First-principles data

HSE gives cubic KNbSe$_3$ [Pm-3m, no. 221] a calculated E$_g$ of 0.0 eV.
PET-OMat-S (machine-learned potential) predicts that Pb2Mg2SSe3 [P4mm] (-1.5% biaxial strain in the (110) plane) has a total energy per atom referenced to zero strain of 4.507 meV per atom and a direction-averaged in-plane stress σ$_{ip}$ (positive for tension) of -1.987 GPa.
Experimentally, Pt (Fm-3m) has a volume of 15.09 Å³/atom (diffraction). GGA-PBEsol predicts that Pt [Fm-3m] has a V/N of 15 Å^3/atom.
GGA-PBEsol gives orthorhombic PtSiTa [Cmcm, no. 63] a bulk elastic modulus of 244 GPa.
rVV10 gives SnMoS2Se2 [Pm] (at 8 GPa) a V/N of 20 Å^3/atom.
PBEsol+DMFT gives FeTi2S4 [C2/m] (at 2 GPa) a maximum PM-phase persistent d-shell moment of 0.388 μ_B, a maximum instantaneous local moment of a d shell of 1.610 μ_B and a quasiparticle mass renormalization of 1.333.
GGA-PBEsol predicts that orthorhombic Ge$_2$Ru [Cmce, no. 64] has a density of 8.547 g/cm3, a mean nearest-neighbor separation of 2.514 Å, an a-axis lattice constant of 11.64 Å, a lattice parameter b of 5.703 Å, a cell parameter along the c axis of 5.766 Å and an average distance from the Ru site to its 9 nearest neighbors of 2.578 Å.
SevenNet-l3i5 (machine-learned potential) gives Cs2CaZn2S4 [C2/m] (-1% uniaxial strain along [010]) a V/N of 28 Å^3/atom.
GGA-PBEsol gives orthorhombic In$_2$O$_4$Sr [Ama2, no. 40] (ε$_{biax}$ = +0.75% in the (001) plane) a directionally averaged hole effective mass (harmonic mean) of 1.165 m₀, a total energy per atom referenced to zero strain of 0.573 meV per atom and a direction-averaged in-plane stress σ$_{ip}$ (positive for tension) of 0.801 GPa.
In experiments on BeO (P63mc), the band gap is 10.6 eV. DFT-LDA gives tetragonal BeO [P4$_2$/mnm, no. 136] a calculated E$_g$ of 7.2 eV.
r²SCAN+SOC gives tetragonal B$_2$Mo$_2$Ta [P4/mbm, no. 127] (ε$_{biax}$ = +0.8% in the (001) plane) a V/N of 12 Å^3/atom.
In experiments on CuInS2 (chalcopyrite, I-42d) at ambient pressure, the band gap is 1.5 eV (298 K). GGA-PBEsol gives roquesite (CuInS$_2$) (6 GPa) a calculated E$_g$ of 0.2 eV.
r²SCAN+D3(BJ) predicts that monoclinic C$_4$H$_3$BrN$_2$ [P2$_1$/c, no. 14] (2 GPa) (remark: without LO-TO splitting) has a highest phonon wavenumber at q = 0 (without LO–TO splitting) of 3195 cm^-1.
GGA-PBEsol predicts that U2Fe3Al [P63/mmc] (remark: doubtful) has a shear sound speed (polycrystalline) of 1.266 km s⁻¹ and an elastic-constant Debye temperature T$_D$ of 177.2 K.
PET-OMat-S (machine-learned potential) gives Ca2NiGa3Al4 [P-4m2] a min. optical phonon freq. at Γ (imag. as negative) of 34.34 cm^-1.
optB88-vdW+SOC predicts that Ba2MnMoO6 [Fm-3m] has a magnetic moment per atom of 0.4 μ_B/atom.
HSE predicts that rhombohedral Te$_4$Ti$_3$ [R-3, no. 148] (ε$_{biax}$ = +1% in the (0001) plane) has a V/N of 28 Å^3/atom.
r²SCAN+SOC predicts that orthorhombic S$_4$Sc$_5$Se [Immm, no. 71] has a mean density of states in a window of roughly ±0.2 eV centred on E$_F$ of 0.546 states/eV per atom.
HSE predicts that monoclinic CdHgTe$_8$Zn$_6$ [Cm, no. 8] (uniaxial [010] strain of -3%) has a calculated E$_g$ of 1.4 eV.
r²SCAN predicts that Fe8Rh3Pt2Ni3 [Amm2] (remark: doubtful: it relaxed to a cell whose proportions differ from the given one's by over 8%) has a V/N of 13 Å^3/atom.
CHGNet 0.3.0+D3(BJ) (machine-learned potential) predicts that rhombohedral GaInSSe [R3m, no. 160] (ε$_{biax}$ = +0.8% in the (0001) plane) has a total energy per atom referenced to zero strain of 0.490 meV per atom and a direction-averaged in-plane stress σ$_{ip}$ (positive for tension) of 0.401 GPa.
r²SCAN gives cubic AsLi$_3$O$_4$ [P-43n, no. 218] a calculated E$_g$ of 4.8 eV.
r²SCAN+D3(BJ) predicts that monoclinic MoS$_5$SeTa$_2$ [Cm, no. 8] (sheared by +4.5% between the [100] and [010] axes) has a mean nearest-neighbor separation of 2.437 Å, a shortest Ta nearest-neighbour distance of 2.426 Å and a longest Ta–neighbour distance in the first coordination sphere of 2.605 Å.
WC predicts that an atomically thin sheet of B$_3$GaN$_2$P$_2$ (uniaxial ΔL/L$_0$ = -2% along the in-plane direction orthogonal to a shortest lattice vector) (remark: doubtful: the cell may not be fully relaxed) has an ionization energy of 5.3 eV.
HSE predicts that monoclinic GeRu [C2/m, no. 12] has a formation energy from the elements of -0.2 eV/atom.
TM predicts that rhombohedral BMnO$_3$ [R-3c, no. 167] has a mean density of states in a window of roughly ±0.2 eV centred on E$_F$ of 0.244 states/eV per atom, a spin polarisation in the vicinity of the Fermi level of 100 % and a maximum local spin moment of 3.778 μ_B.
In experiments on unstrained CdSe (P63mc), the hole mass is 0.6 m_e (density-of-states). r²SCAN gives wurtzite CdSe [P63mc] (+6.75% shear strain between [0001] and [11-20]) a directionally averaged hole effective mass (harmonic mean) of 0.275 m₀, a total energy per atom referenced to zero strain of 5.262 meV per atom and a shearing stress (τ) of 0.865 GPa.
SCAN gives trigonal Al$_3$B$_3$N$_3$P$_2$Sb [P31m, no. 157] a V/N of 12 Å^3/atom.
r²SCAN predicts that Al8As7Sb [I-42m] has a density of 3.787 g/cm3, a mean nearest-neighbor separation of 2.473 Å, an a-axis lattice constant of 5.741 Å, a cell parameter along the c axis of 22.94 Å and an average distance from the Al site to its 4 nearest neighbors of 2.486 Å.
r²SCAN predicts that tetragonal AgAl$_2$Cu$_3$Mo$_2$ [P4mm, no. 99] has a density of 8.090 g/cm3, a mean nearest-neighbor separation of 2.622 Å, an a-axis lattice constant of 2.767 Å, a cell parameter along the c axis of 14.59 Å and a mean distance between the Al site and its first-shell neighbors of 2.825 Å.
Experimentally, unstrained F4SrZn (I41/a) has a refractive index of 1.455 (at 589 nm). HSE gives tetragonal F$_4$SrZn [I4$_1$/a, no. 88] (ε$_{biax}$ = +0.5% in the (100) plane) an E$_{onset}$ (α = 10 μm⁻¹) of 8.432 eV, a reflectivity R(λ = 589 nm) of 3.174 %, an index of refraction at 589 nm of 1.434, a 589 nm extinction coefficient of 0.000, an index of refraction at 193 nm of 1.520 and a 193 nm extinction coefficient of 0.000.
DFT-LDA gives hexagonal BGaN$_2$ [P-6m2, no. 187] (remark: doubtful) a directionally averaged hole effective mass (harmonic mean) of 0.523 m₀.